First-principles data

| crystal | space group | system | expt. | functional | volume [Å³/atom] |
|---|---|---|---|---|---|
| Sr7CaTi8O24 | Pm-3m | +0.5% (111) biaxial strain | - | PBE | 12.3 |
| HfSi5C6 | P3m1 | - | - | PBEsol | 11.2 |
| Cu2Al2S3Se | C2 | - | - | PBEsol | 18.9 |
| Ti7NbN8 | C2/m | -2% uniaxial strain along [100] | - | PBEsol | 9.4 |
| NbWSe2Te2 | P3m1 | -3% (0001) biaxial strain | - | LDA | 21.5 |
| Mg5Cd2O7 | R-3m | - | - | MACE-MPA-0 (machine-learned potential) | 10.7 |
| Sc2InAlN4 | P3m1 | - | - | PET-OMAD-S (machine-learned potential) | 13.5 |
| AlIn2GaO6 | R3 | -4.5% (0001) biaxial strain | - | PBE | 10.7 |
| Hf3ZrSe3STe4 | Cm | +0.8% uniaxial strain along [010] | - | PBE+D3(BJ) | 26.5 |
| HfZr2TiO8 | P-4m2 | - | - | PBEsol | 10.7 |
| Sc8YInN10 | P-1 | - | - | MACE-MPA-0 (machine-learned potential) | 12.0 |
| α-Ga2O3 | - | - | Ga2O3 (C2/m): volume = 10.44 Å³/atom (273 K, diffraction) | PET-MAD-S 1.6 (machine-learned potential) | 9.7 |
| Ga2Al3As4Sb | R3m | +3.6% (10-10) biaxial strain | - | PBE | 26.2 |
| Ru2Co | P-3m1 | - | - | PET-OMat-S (machine-learned potential) | 12.9 |
| zinc-blende GaSb | F-43m | - | - | PBE | 30.0 |
| GeSiN2 | R3m | -2% (0001) biaxial strain | - | LDA | 12.4 |